Lattice constant a, by material and method

PdNiGe (P4/nmm). Experiment gives 3.595 Å (PbFCl type, X-ray diffraction). Calculations give 3.64 Å with PBE, 3.583 Å with PBEsol and 3.61 Å with r2SCAN.

Ni3Pb2Se2 shandite. Experiment gives 5.617 Å. Calculations give 5.573 Å with PBEsol.

spinel Y2CdS4. In the lab it is 11.19 Å (spinel). Calculations give 11.29 Å with PBE, 11.14 Å with PBEsol and 11.25 Å with r2SCAN.

C15b MgCu4Sn. In the lab it is 7.044 Å (cubic, ordered Cu2Mg (C15) type, X-ray diffraction) and 7.042 Å. Calculations give 7.089 Å with PBE, 6.99 Å with r2SCAN and 6.971 Å with PBEsol.